SrSnS₃ in R3m, no. 160, at p = 1 GPa | DFT-PBE | volume per atom: 24.2 Å^3/atom
Li₂TaNbO₆ in P4/m, no. 83 | DFT-PBEsol | volume per atom: 11.3 Å^3/atom
TaNbSb₂ in Imm2, no. 44 | SevenNet-l3i5+D3(BJ) (machine-learned potential) (remark: doubtful: it relaxed to a cell whose proportions differ from the given one's by over 8%) | volume per atom: 20.4 Å^3/atom
LaMn₂Si₂ in I4/mmm, no. 139, +1.5% isotropic strain within the (001) plane | DFT-PBEsol | volume per atom: 16.8 Å^3/atom; vs measured: unstrained LaMn2Si2 (I4/mmm): volume = 17.96 Å³/atom (diffraction)
2H-indium monoarsenide | DFT-PBEsol | volume per atom: 28.2 Å^3/atom; vs measured: InAs (F-43m): volume = 27.79 Å³/atom (diffraction)
zinc-blende cadmium(II) selenide | DFT (LDA) | volume per atom: 27.5 Å^3/atom; vs measured: CdSe (P63mc): volume = 28.05 Å³/atom (diffraction)
Sr₂OI₂ in Cmmm, no. 65 | WC | volume per atom: 29.2 Å^3/atom; vs measured: Sr2OI2 (Ibam): volume = 31.09 Å³/atom (173 K, diffraction)
Cd₃SSe₂ in P-3m1, no. 164 | DFT-PBEsol | volume per atom: 21.5 Å^3/atom
Cs₂KScI₆ in Fm-3m, no. 225 | CHGNet 0.3.0 (machine-learned potential) | volume per atom: 49.8 Å^3/atom
K₄V₅O₁₂ in P-3m1, no. 164 | PBE+U | volume per atom: 12.5 Å^3/atom
KMgScN₂ in P-4m2, no. 115, [001] axis strained uniaxially by +2.4% | PET-OMAD-S+D3(BJ) (machine-learned potential) | volume per atom: 18.5 Å^3/atom
Cu₂ScAlO₄ in P-3m1, no. 164 | r²SCAN+rVV10 | volume per atom: 11.2 Å^3/atom
InGaTe₂ in I222, no. 23 | DFT-r2SCAN | volume per atom: 31.0 Å^3/atom
CdZnO₂ in P3m1, no. 156 | PET-OMAD-S (machine-learned potential) | volume per atom: 13.8 Å^3/atom
PdNiGe2 in P21/m, -2.25% uniaxial strain along [010] | PET-OMat-S (machine-learned potential) | volume per atom: 15.1 Å^3/atom
W6Ir5Pt in Pmm2, at 5 GPa | DFT-PBEsol | volume per atom: 14.6 Å^3/atom